DFT results

* WMoS$_{2}$Se$_{2}$ (space group #8), 2D sheet, 2 layers: PBE+D3(BJ) (remark: doubtful) electron affinity 3.8 eV
* ZnPTe$_{3}$ (space group #12), 2D sheet, 1 layer: PBE+D3(BJ) electron affinity 4.2 eV
* defect stannite zinc indium selenide (1 0 1) surface, 5.1 Å film: r2SCAN electron affinity 4.8 eV
* ordered Ga$_{0.5}$Al$_{0.5}$N (11$\bar{2}$0) surface (space group #156), 4.7 Å film: PBEsol electron affinity 3.9 eV
* AlGa$_{2}$As$_{3}$ (0 1 0) surface (space group #36), 6.9 Å film: PBEsol electron affinity 3.9 eV
* PbCdTe$_{2}$ (11$\bar{2}$0) surface (space group #166), 8.8 Å film: HSE06 electron affinity 3.9 eV
* Hf$_{3}$ZrS$_{4}$Se$_{4}$ (space group #156), 2D sheet, 1 layer: r2SCAN+rVV10 (remark: doubtful) electron affinity 5.0 eV
* LiCrPBr (11$\bar{2}$0) surface (space group #156), 5.3 Å film: HSEsol electron affinity 4.3 eV
* Cd$_{2}$HgCl$_{6}$, 2D sheet: PBE electron affinity 4.9 eV
* GaSb (gallium antimonide), (1 1 0) face, 13.2 Å film: revPBE electron affinity 3.8 eV [experimental value: electron affinity 4.06 eV (single crystal, (110) face, photoelectric threshold minus gap)]
* Ga$_{6}$TeSe$_{5}$ (space group #8), 2D sheet, 2 layers: r2SCAN+D3(BJ) (remark: doubtful) electron affinity 3.6 eV
* InSbSeTe$_{2}$ (space group #160), 2D sheet, 2 layers: r2SCAN+D3(BJ) (remark: doubtful) electron affinity 4.9 eV
* MgO (magnesium oxide), (0 0 1) face, 10.5 Å film: PBE electron affinity 1.5 eV [experimental value: MgO (Fm-3m): electron affinity 1 eV]
* chalcopyrite zinc tin arsenide (1 1 0) surface, 10.3 Å film: PBEsol electron affinity 4.6 eV
* KLaHf$_{2}$O$_{6}$ (1 0 0) surface (space group #44), 5.9 Å film: HSEsol electron affinity 1.5 eV
* WS2 (space group P63/mmc), sheet, 5 layers: LDA electron affinity 4.4 eV [experimental value: WS2 (R3m): electron affinity 3.62 eV (film, 1 layer, inverse photoemission with UPS)]
* NaLiSb$_{2}$Se$_{4}$ (0 1 0) surface (space group #8), 8.6 Å film: PBEsol electron affinity 4.5 eV
* KCdSb (1 0 0) surface (space group #129), 4.8 Å film: PBEsol electron affinity 2.4 eV
* ordered Sn$_{0.5}$Ge$_{0.5}$ (10$\bar{1}$0) surface (space group #186), 7.5 Å film, hydrogen-capped: LDA electron affinity 3.9 eV
* As$_{4}$P$_{3}$I$_{3}$ (space group #8), 2D sheet, 2 layers: HSEsol (remark: doubtful: the step to a band edge, which was taken from another method's bands, may not hold here) electron affinity 5.5 eV
* ordered InSe$_{0.5}$S$_{0.5}$ (space group #164), 2D sheet, 3 layers: HSE06 (remark: doubtful) electron affinity 4.3 eV
* diamond (carbon), (1 1 1) face, 8.2 Å film, hydrogen-capped: r2SCAN+D4 electron affinity 0.5 eV
* Ga$_{5}$NP$_{3}$As (1 0 0) surface (space group #44), 3.8 Å film: r2SCAN0 electron affinity 3.6 eV
* CdTiCl$_{6}$ (space group #5), 2D sheet, 1 layer: PBE+D3(BJ) electron affinity 5.8 eV
* alpha-PbO2-type tin dioxide (0 0 1) surface (space group #60), 10.5 Å film: PBE electron affinity 6.6 eV [experimental value: SnO2 (P42/mnm): electron affinity 4.45 eV]
* Cd2Zn3S3Se2 (space group R3m), (11-20) surface, 7.9 Å film: PBEsol electron affinity 3.9 eV
* GeSi2N4 (space group P21/m), (100) surface, 13.5 Å film: PBEsol+D3 electron affinity 5.6 eV
* Ge$_{2}$Sb$_{2}$Te$_{5}$ (GST) (space group #8), (0 1 0) face, 6.0 Å film: PBEsol electron affinity 3.9 eV
* ordered In$_{0.5}$Al$_{0.5}$Sb (11$\bar{2}$0) surface (space group #156), 8.9 Å film: r2SCAN electron affinity 3.8 eV
* LaYO$_{3}$ (lanthanum yttrium oxide) (space group #156), (11$\bar{2}$0) face, 7.6 Å film: PBE electron affinity 1.4 eV
* Y$_{2}$O$_{3}$ (yttrium oxide) (space group #167), (0001) face, 5.1 Å film: PBE electron affinity 1.3 eV [experimental value: Y2O3 (Ia-3): electron affinity 1.84 eV]
* BP (boron phosphide) (space group #194), 2D sheet, 2 layers: rVV10 electron affinity 4.7 eV